[r²SCAN] GaPdNiLa [No. 160]: volume = 19.5 Å³ per atom
[r²SCAN] WPd2Cu [R3m]: volume = 14.4 Å³ per atom
[r²SCAN] RuCoYSi2 [No. 119]: volume = 15.5 Å³ per atom
[r²SCAN] Al3Ga2Ag2 [No. 2]: volume = 16.7 Å³ per atom
[r²SCAN] RhV3C [No. 12]: volume = 12.1 Å³ per atom
[r²SCAN] Ni2La2GeAs [No. 187]: volume = 20.9 Å³ per atom
[r2SCAN+rVV10] C7H7NO3 [P-1]: volume = 8.7 Å³ per atom [experiment: volume = 9.92 Å³/atom (150 K, diffraction)]
[r²SCAN] PuLaO5 [No. 15]: volume = 16.8 Å³ per atom
[r²SCAN] RuRaF6 [No. 166]: volume = 15.4 Å³ per atom
[r2SCAN+rVV10] KLiSr2Cl6 [R3]: volume = 28.9 Å³ per atom
[r²SCAN] KLi6RuO6 [R-3m]: volume = 9.7 Å³ per atom
[r2SCAN+U] NaMgMoF6 [P-31c]: volume = 13.1 Å³ per atom